Computed values

Formula & Symmetry & experiment & Method & Result \\
\hline
BaBiSe3 & P212121 & band gap 0.9 eV (orthorhombic BaBiSe3 type, powder, 300 K, diffuse reflectance) & r²SCAN+rVV10 & computed direct band gap 1.21 eV; computed E_gap with SO coupling 0.65 eV \\
Sc2MgGa9 & P4/mmm & - & DFT (r2SCAN) & nearest-neighbour Ga–Ga distance 2.88 Å; shortest Sc–Ga bond length 2.88 Å; shortest Mg–Ga bond length 2.89 Å \\
β-VAgO₃ & Cm & - & DFT (r2SCAN) & elastic stiffness constant C44 9.9 GPa; elastic stiffness constant C55 31.9 GPa; elastic stiffness constant C66 14.9 GPa; elastic stiffness constant C15 7.5 GPa; elastic stiffness constant C25 12.7 GPa; elastic stiffness constant C35 -3.5 GPa \\
BaFrSbS₄ & P2₁/m & - & hybrid DFT (HSE06) & computed direct band gap 3.10 eV; computed E_gap with SO coupling 3.09 eV; computed minimum vertical band gap in the presence of SOC 3.09 eV \\